First-principles data

FeGaO3 (space group Pna21) by r2SCAN+U => theoretical band gap 2.54 eV [experiment: FeGaO3 (orthorhombic Pna21): band gap 2.2 eV (powder, 300 K, UV-vis diffuse reflectance)]
CrVO4-type TiPO4 by r2SCAN+rVV10 => theoretical band gap 1.00 eV
monoclinic CaLuRh2In2 (space group P2_1/m) by r²SCAN => theoretical band gap 0.00 eV
rhombohedral ScCrO3 (space group R3c) by HSE => theoretical band gap 4.62 eV
rhombohedral W4Ga (space group R-3m) by r²SCAN => theoretical band gap 0.00 eV
rhombohedral K4Cu2Sb3Te8 (space group R-3m) by r²SCAN => theoretical band gap 0.00 eV
cubic Ba2CdH6 (space group Fm-3m) by HSE => theoretical band gap 2.52 eV
KAuHg (space group Imma) by r²SCAN => theoretical band gap 0.00 eV
triclinic CuTiF6 (space group P-1) by HSE => theoretical band gap 4.56 eV
hexagonal ThGe2O6 (space group P6_3/mcm) by HSE => theoretical band gap 6.08 eV
Mn3O4 (space group Cmmm) by r2SCAN+U => theoretical band gap 0.76 eV
orthorhombic CaO2 (space group Pnma) by DD-RSH-CAM => theoretical band gap 7.07 eV